Ba2HfTiRh2As4 [C222] by GGA-PBEsol => ΔHf -0.98 eV/atom
HfZr2S2Se4 [No. 156], at 3 GPa by MACE-MPA-0+D3(BJ) (machine-learned potential) (remark: without LO-TO splitting) => highest Γ-point phonon frequency 326 cm^-1
ordered ZnSe0.5Te0.5 [No. 156] by DFT-LDA => cell volume per atom 24.6 Å³/atom
ZrPd6Sb [P4/mmm] by GGA-PBEsol => ΔHf -0.61 eV/atom
YScO2S [No. 99] by r2SCAN meta-GGA => ΔHf -3.42 eV/atom
Cs2AcLaS4 [P2/m] by r2SCAN+SOC (remark: doubtful) => harmonic mean of the directional hole effective masses 0.828 m_0
In3AsS2 [No. 71] by SevenNet-0 (machine-learned potential) => VRH shear modulus G 18.25 GPa, Young's modulus (Voigt–Reuss–Hill average) 48.88 GPa, Voigt-Reuss-Hill Poisson ratio ν_VRH 0.339, polycrystalline longitudinal sound velocity 3.627 km/s, shear sound speed (polycrystalline) 1.788 km/s, θD^el 208.8 K
Bi4Sb2S3 [No. 164], +2.25% biaxial strain in the (0001) plane by r2SCAN+D3(BJ) => cell volume per atom 28.9 Å³/atom
AgAl4Si [No. 141] by SevenNet-0 (machine-learned potential) => cell volume per atom 18.4 Å³/atom
Na2ThSb2 [No. 164] by PET-OMat-S (machine-learned potential) => lowest optical-branch frequency at the BZ center (negative for an imaginary mode) 87.12 cm^-1
Cd2ZnO3 [No. 9] by BEEF-vdW => cell volume per atom 15.6 Å³/atom
Ga2Al3P2As3 [R3m] by PET-MAD-S 1.6 (machine-learned potential) => bulk modulus B 71 GPa
AgInSb [No. 69] by LDA (VWN) => N(E) within ~0.2 eV of EF 0.427 states/eV per atom
HgBiOTe [No. 5] by r2SCAN meta-GGA => cell volume per atom 24.7 Å³/atom
Sr2CdO3 [No. 44], +0.8% biaxial strain in the (001) plane by HSE06 hybrid DFT => cell volume per atom 15.9 Å³/atom
CdSb2PbO6 [No. 146] by GGA-PBEsol => elastic constant C13 7.97 GPa, elastic constant C33 39.23 GPa, elastic constant C44 10.74 GPa, Voigt-Reuss-Hill Poisson ratio ν_VRH 0.339, polycrystalline longitudinal sound velocity 2.862 km/s, shear sound speed (polycrystalline) 1.414 km/s
Ta3WCo2 [No. 42], +0.75% biaxial strain in the (001) plane by MACE-MPA-0 (machine-learned potential) => E_strained − E_unstrained 1.619 meV/atom, average in-plane stress (tensile positive) 2.282 GPa
TeAsBr [P3m1], on the lattice of TeAsCl by HSE06+D3 => calculated band gap 1.34 eV
beta-Ga2Se3 [No. 9] by r2SCAN+D3(BJ)-ATM => cell volume per atom 24.7 Å³/atom; vs experiment: volume 24.56 Å³/atom (diffraction)
SrAuIn2Ge [I4mm], +0.5% uniaxial strain along [110] by rVV10 => cell volume per atom 26.3 Å³/atom
LiScS2 [No. 164] by DFT-LDA => calculated Eg (direct) 2.045 eV
Sr2Au [No. 225], on the lattice of Sr2Ir by GGA-PBEsol => N(E) within ~0.2 eV of EF 0.959 states/eV per atom, average band velocity magnitude at EF 4.113 10⁵ m/s
Co2TaSi2 [I4/mmm] by GGA-PBEsol => elastic constant C33 399.5 GPa, elastic constant C44 109.0 GPa, intraband plasma frequency ωp (isotropic average) 4.586 eV, ab-plane unscreened plasma frequency 3.826 eV, c-axis Drude plasma frequency 5.816 eV, direction-averaged resistivity scaling figure of merit (ρ0λ) 11.77 10⁻¹⁶ Ω m²
HfSn2S6 [No. 148], at 2 GPa by r2SCAN+D3(BJ) => calculated Eg (direct) 1.259 eV